DFT results

baddeleyite-type ScOF by Boltzmann equation in r2SCAN => orientationally averaged κ_lat at 300 K from r2SCAN 8 W m⁻¹ K⁻¹
LiP [P21/c], temperature: 300 by Boltzmann equation in r2SCAN => orientationally averaged κ_lat at 300 K from r2SCAN 2.1 W m⁻¹ K⁻¹, r2SCAN BTE phonon thermal conductivity κph in the direction of poorest heat conduction at 300 K 1.47 W m⁻¹ K⁻¹, max-to-min anisotropy ratio of the phonon thermal conductivity at 300 K from r²SCAN BTE calculations 2.02, mean relative phonon linewidth at 300 K (r2SCAN) 4.7 %, coherence fraction κC/(κP + κC) at 300 K from r2SCAN BTE calculations 20 %
ZnAu₂O₄ [No. 14], temperature: 300 by Boltzmann equation in r2SCAN => orientationally averaged κ_lat at 300 K from r2SCAN 6.81 W m⁻¹ K⁻¹
NiSi₃P₄ [No. 121] by Boltzmann equation in r2SCAN => orientationally averaged κ_lat at 300 K from r2SCAN 46.3 W m⁻¹ K⁻¹; vs expt.: thermal conductivity = 10 W/(m K) (polycrystal, 300 K, PPMS thermal transport option)
NaCdVO₄ [No. 63], temperature: 300 by Boltzmann equation in r2SCAN => orientationally averaged κ_lat at 300 K from r2SCAN 2.4 W m⁻¹ K⁻¹, r2SCAN BTE phonon thermal conductivity κph in the direction of poorest heat conduction at 300 K 2.05 W m⁻¹ K⁻¹, max-to-min anisotropy ratio of the phonon thermal conductivity at 300 K from r²SCAN BTE calculations 1.36, average phonon broadening relative to mode frequency at 300 K from the BTE with the r2SCAN functional 5.9 %, coherence fraction κC/(κP + κC) at 300 K from r2SCAN BTE calculations 19 %
YBO₂Se [No. 36] by Boltzmann equation in r2SCAN => orientationally averaged κ_lat at 300 K from r2SCAN 3.66 W m⁻¹ K⁻¹
PtSiS [Pca21], temperature: 300 by Boltzmann equation in r2SCAN => orientationally averaged κ_lat at 300 K from r2SCAN 34.7 W m⁻¹ K⁻¹, r2SCAN BTE phonon thermal conductivity κph in the direction of poorest heat conduction at 300 K 26.24 W m⁻¹ K⁻¹, max-to-min anisotropy ratio of the phonon thermal conductivity at 300 K from r²SCAN BTE calculations 1.54, average phonon broadening relative to mode frequency at 300 K from the BTE with the r2SCAN functional 0.2 %, coherence fraction κC/(κP + κC) at 300 K from r2SCAN BTE calculations 0.0 %
PbMg(CO3)2 [R-3] by Boltzmann equation in r2SCAN => orientationally averaged κ_lat at 300 K from r2SCAN 2.29 W m⁻¹ K⁻¹